Calculated properties

formula  symmetry  method  remark  result  measured
Y2CClF  R3m  r2SCAN+rVV10  -  calculated least direct gap 1.52 eV  -
WO2  P6_3/mmc, no. 194  HSE06+D3  -  volume 11.0 Å³/atom  WO2 (P21/c): volume 11.09 Å³/atom (diffraction)
In2AgTiZr4  I4/mcm, no. 140  r2SCAN  the magnetic order is undecided  net magnetic moment 0.53 μB/atom  -
Zn3Hg3Se4S2  I-42d, no. 122  G0W0 from r2SCAN (with r2SCAN's spin-orbit coupling added)  -  calculated least direct gap by G0W0 with spin-orbit coupling 1.20 eV; calculated excess of the least direct gap over the band gap by G0W0 with spin-orbit coupling 0.00 eV  -